We ran LDA on Ti2Fe in #63 and found that its electronic density of states near the Fermi level (within about 0.2 eV) is 0.776 states/eV per atom.
When V2NbSb in #40 is calculated with TM, the electronic density of states near the Fermi level (within about 0.2 eV) is 0.619 states/eV per atom.
We ran PBEsol on chalcopyrite silver selenogallate (remark: without LO-TO splitting) and found that its highest-frequency Γ mode without LO–TO splitting is 236 cm⁻¹. In the lab, it shows a highest zone-centre phonon of 252 cm⁻¹ (by infrared spectroscopy).
When K2CaIBr3 in #8 (uniaxial [010] strain of +3%) is calculated with r2SCAN, the εs is 7.3.
We ran MACE-MPA-0 (machine-learned potential) on BaZn2Al2 in #123 (remark: without LO-TO splitting) and found that its highest-frequency Γ mode without LO–TO splitting is 215 cm⁻¹.
We ran r2SCAN on ScNi4Ag in #216 and found that its bulk modulus K is 168 GPa.
We ran SevenNet-0 (machine-learned potential) on Ca2AuCuP2 in #187 (+1% isotropic strain within the (10-10) plane) and found that its lowest Γ-point phonon frequency excluding acoustic modes (imaginary reported as negative) is 30.96 cm⁻¹.
When Ga2Te5 in I4/m is calculated with GLLB-SC, the theoretical min. direct gap is 1.767 eV. Experimentally, Ga2Te5 (I4/m) has a smallest direct gap of 1.36 eV (film, optical absorption corrected for scattering).
When Sn3STe3Se2 in #1 is calculated with rVV10, the electronic density of states near the Fermi level (within about 0.4 eV) is 0.527 states/eV per atom, the highest zone-center phonon frequency of the computed cell is 216.4 cm⁻¹ and the Sn3SSe5–Sn3STe5 mixing energy (R3 endmembers as reference) is 18.10 meV per atom.
When stannic sulfide in #33 is calculated with LDA, the mean atomic volume is 25.2 A^3/atom.
When GaAl2P3 in #186 is calculated with HSE06, the theoretical min. direct gap is 2.777 eV.
When La3Y3Zn3AlIn2 in #44 is calculated with PBEsol, the mean atomic volume is 25.4 A^3/atom.